Computed values

crystal; symmetry; theory; remark; net moment [μB per atom]; experiment
Ca3Tc4Ru2Si6; I4/mmm, tetragonal; r2SCAN; -; 0.00; -
CsRb2(BF4)F2; P-4m2; r2SCAN; -; 0.00; -
Li2CaCr2F8; P422, tetragonal; r2SCAN+U; -; 0.00; -
Sc2Zr6In; P3m1, trigonal; r2SCAN; -; 0.00; -
Nb3Os5Si4; Pm, monoclinic; PBE; -; 0.00; -
Bi8Te3; R-3m, rhombohedral; vdW-DF3-opt2; -; 0.00; -
Mn3VF8; P-31m; r2SCAN+U; -; 0.72; -
LiNi2ScO4; Cmmm, orthorhombic; r2SCAN+U; -; 0.00; -
GaN2Cl3; P6_3mc, hexagonal; r2SCAN+D4; -; 0.00; -
LaPtAl; I41md; r2SCAN; -; 0.00; -
RbAuI4; P2_1/c, monoclinic; HSE06; -; 0.00; -
ZrCrP; P4/nmm, tetragonal; r2SCAN; -; 0.00; -
Sr2Ag2C12Se3; P3; r2SCAN+rVV10; -; 0.00; -
Si2O3(OH)2; Cmc2_1, orthorhombic; r2SCAN+rVV10; -; 0.00; -
ScIr2Si2; P4/nmm, tetragonal; r2SCAN; -; 0.00; -
Ba6Mg7H26; Immm, orthorhombic; r2SCAN; -; 0.00; -
Ca3Cu7Al2; R-3m, rhombohedral; r2SCAN; -; 0.00; -
Be3Sc2F12; R-3c, rhombohedral; PBE0; -; 0.00; -
SnSeS; P3m1; HSE06; -; 0.00; -
GdNi4Si; Cmmm, orthorhombic; r2SCAN; the magnetic order is undecided; 1.18; saturation moment per atom 1.2 μB (powder, 5 K, magnetisation in 50 kOe)
CaPdGe; P213; r2SCAN; -; 0.00; -
RbAuTe; Pmma, orthorhombic; HSEsol; -; 0.00; -
LiLuW2O8; P2/c, monoclinic; r2SCANh; -; 0.00; -
Cs2La9S9; I4/mmm, tetragonal; r2SCAN; -; 0.07; -